DFT results

HSE gives Ti3NiPd2Ge3 [Amm2] a mean atomic volume of 14.8 A^3/atom.
r²SCAN predicts that LaAgZnAl2 [Imm2] has a mean atomic volume of 20.8 A^3/atom.
PET-MAD-S 1.6 (machine-learned potential) predicts that LiMg3La2Pd4 [C222] has a mean atomic volume of 20.9 A^3/atom.
HSE gives InGa2B2P5 [R3m] a mean atomic volume of 17.7 A^3/atom.
r²SCAN gives Hf3ZrGe4Sb4 [I4mm] (at 1 GPa) a mean atomic volume of 20.6 A^3/atom.
OFR2 gives RbCdSbBr6 [P312] a mean atomic volume of 36.5 A^3/atom.
GGA-PBEsol predicts that Ca3BeN2O [P4/mmm] has a mean atomic volume of 14.0 A^3/atom.
GGA-PBEsol gives IrRh3 [Pm-3m] a mean atomic volume of 13.6 A^3/atom.
GGA-PBEsol predicts that Ti2PtAl3 [R-3m] has a mean atomic volume of 15.4 A^3/atom.
GGA-PBEsol gives PtAl4Sn [P4/mmm] a mean atomic volume of 19.7 A^3/atom.
r²SCAN+rVV10 predicts that 2H-MoTe2 [P63/mmc] has a mean atomic volume of 25.7 A^3/atom. Experimentally, MoTe2 (P63/mmc) has a volume of 24.96 Å³/atom (diffraction).
GGA-PBEsol predicts that NaPS2 [C2/c] has a mean atomic volume of 21.0 A^3/atom.
GGA-PBEsol gives KRb3Br3ClF4 [Amm2] a mean atomic volume of 25.2 A^3/atom.
r²SCAN predicts that Hf4ZnAlC2 [P-6m2] has a mean atomic volume of 16.4 A^3/atom.
HSE12s gives ZrIr2Pt [P4/mmm] a mean atomic volume of 15.4 A^3/atom.
r²SCAN+SOC predicts that Y3Pd2Ga [P4/mmm] has a mean atomic volume of 21.9 A^3/atom.
MACE-MPA-0 (machine-learned potential) gives HfPdCu4 [F-43m] a mean atomic volume of 13.7 A^3/atom.
GGA-PBEsol predicts that BaAs2P [C2/m] has a mean atomic volume of 25.9 A^3/atom.
SevenNet-l3i5 (machine-learned potential) gives VGaRu2 [P4/mmm] a mean atomic volume of 13.8 A^3/atom.
GGA-PBEsol gives LiCdInSe3 [Cm] (+1.2% biaxial strain in the (001) plane) a mean atomic volume of 26.7 A^3/atom.
r²SCAN-L gives In3GaP2Sb2 [C2/m] a mean atomic volume of 23.6 A^3/atom.
sX-LDA gives aluminium phosphide (AlP) [P42/mnm] a mean atomic volume of 20.9 A^3/atom.
r²SCAN+D3(BJ) predicts that W4Nb3Mo [Cm] has a mean atomic volume of 16.3 A^3/atom.
vdW-DF2 gives Hf2N2Se [P-3m1] a mean atomic volume of 16.1 A^3/atom.